First-principles data

At the DFT-PBEsol level, Ru1 V2 (P-3m1) shows an atomic volume of 13 Å³/atom.

At the DFT-r2SCAN level, Cu5 Ni2 Pt7 W2 (I-42m) shows an atomic volume of 14 Å³/atom.

According to MACE-MPA-0 (machine-learned potential), chalcopyrite silver gallium telluride (+1.5% equibiaxial strain in (001)) has an atomic volume of 32 Å³/atom. As measured, unstrained AgGaTe2 (I-42d) has a volume of 29.51 Å³/atom (diffraction).

At the DFT-PBEsol level, GaAl4AsSb4 (Imm2) (at 3 GPa) shows an atomic volume of 27 Å³/atom.

At the optPBE-vdW level, Ni5Si2 (C2/c) shows an atomic volume of 11 Å³/atom.

At the r²SCAN+rVV10 level, Al23 Ta4 (P6_3/mmc) shows an atomic volume of 17 Å³/atom.

At the DFT-r2SCAN level, C2 Nb2 Si1 Ta2 (R3m) shows an atomic volume of 14 Å³/atom.

At the rVV10 level, C5H4N2S2 (P21/m) shows an atomic volume of 12 Å³/atom.

At the MACE-MPA-0 (machine-learned potential) level, Cl6 Fe1 In1 Mg1 (P312) shows an atomic volume of 26 Å³/atom.

According to r²SCAN+D3(BJ), C5H14ClN3 (P2_1/c) (pressure: 2 GPa) has an atomic volume of 8 Å³/atom. As measured, C5H14ClN3 (P21/c) at ambient pressure has a volume of 8.96 Å³/atom (143 K, diffraction).

According to DFT-PBEsol, Cu1 Ta2 W5 (Pm) has an atomic volume of 16 Å³/atom.

At the MACE-MPA-0 (machine-learned potential) level, In2 O6 Sr3 (I4/mmm) (-1.5% equibiaxial strain in (001)) shows an atomic volume of 16 Å³/atom.

At the DFT-PBEsol level, Au4 Ni1 Pt5 (P4/mmm) shows an atomic volume of 15 Å³/atom.

According to PET-OMat-S (machine-learned potential), Mg2 Ni9 Sc1 (R-3m) has an atomic volume of 13 Å³/atom.

According to MACE-MPA-0 (machine-learned potential), C2 O6 Sr1 Zn1 (R-3) has an atomic volume of 12 Å³/atom.

According to PET-OMAD-S (machine-learned potential), Ag4 Rh1 Sc5 (P4/mmm) has an atomic volume of 19 Å³/atom.